Simulation summary

crystal; symmetry; case; method; volume [Å³/atom]; experiment
In4Se3S; P3m1; -; r2SCAN+D4; 29.1; -
Gd3NiSn2; Pnma; -; PBE+U; 26.4; -
Ba3NP; Pm-3m; -; DFT-PBEsol; 30.9; -
Be2RuPt; P4/mmm; at 4 GPa; r2SCAN+rVV10; 10.7; -
HfMoN2; P4/mmm; -; DFT-PBE; 10.9; -
rock-salt zinc telluride; -; -; DFT (LDA); 22.1; ZnTe (F-43m): volume 28.22 Å³/atom (diffraction)
PdNiSi2; P4mm; -; PET-OMat-S (machine-learned potential); 13.0; -
Co3Ni4Cu; P4mm; -; EAM (force field); 11.1; -
Rb2MnNiF8; P2_1/c; -; PBE+U; 15.9; -
KLiTe; P4/nmm; -1.5% biaxial strain in the (001) plane; PET-OMAD-S (machine-learned potential); 28.6; unstrained KLiTe (P4/nmm): volume 30.12 Å³/atom (diffraction)
Co2GeSi; P2_1; -; r2SCAN+rVV10; 11.2; -
Al3As2Sb; I-4m2; -; DFT (LDA); 24.2; -